First-principles data

Crystal; Symmetry; Functional; Remark; Formation energy from the elements [eV atom⁻¹]; expt.
Ti2Ga; P-62m; PET-OMat-S (machine-learned potential); -; -0.27; Ti2Ga (P63/mmc): formation enthalpy -117 kJ/mol (powder, 298 K, direct synthesis calorimetry)
SnPb4Te5; I4/mmm; r2SCAN+rVV10; doubtful: it includes the strain energy of another functional's geometry; -0.46; -
ZnCd5S2Te4; P3m1; AM05; -; -0.38; -
Al2RbCsS4; C2; r2SCAN+SOC; -; -1.56; -
ZrSnSiGeO7; P1; r²SCAN; -; -2.52; -
GaHg2CuS4; I-4; r²SCAN; -; -0.48; -
Hg4S3Se; I4/mmm; r²SCAN; -; -0.08; -
AlInSc6N8; R3m; rev-vdW-DF2; doubtful: it includes the strain energy of another functional's geometry; -1.71; -
Hf2Mo3VC6; P3m1; r²SCAN; -; -0.43; -
RuMoWV; F-43m; r²SCAN; -; -0.08; -
ZnCu6Mo; P4/mmm; LDA; doubtful: it includes the strain energy of another functional's geometry; 0.20; -
Al3Sc5N8; P4mm; r2SCAN+D3(BJ)-ATM; -; -1.85; -
Cd2Ag2I3Cl3; Cm; PBEsol+D3(BJ); -; -0.74; -
NiLaGe; P4/nmm; r²SCAN; -; -0.72; -
Mg3ZnSe4; P4/mmm; WC; doubtful: it includes the strain energy of another functional's geometry; -1.06; -
AlMo2W; P42/mmc; HSE06; doubtful: it includes the strain energy of another functional's geometry; -0.18; -
GaKO2; Pna21; PBEsol; -; -1.88; -
CuAuZr4; Cmmm; r²SCAN; -; -0.29; -
Ge2BiSbTe5; Cm; rSCAN; doubtful: it includes the strain energy of another functional's geometry; -0.06; -
ScFClI; R3m; r2SCAN+D3(BJ); -; -2.67; -
AgZrPO5; C2/c; r2SCAN+D3(BJ); doubtful: it includes the strain energy of another functional's geometry; -2.54; -
SnGe5Si2; Pmm2; r²SCAN; -; 0.05; -
Ba3CaTa2O9; P-3m1; r2SCAN+D3(BJ); -; -3.39; -
SnCdRhRu; F-43m; r2SCAN+rVV10; -; -0.17; -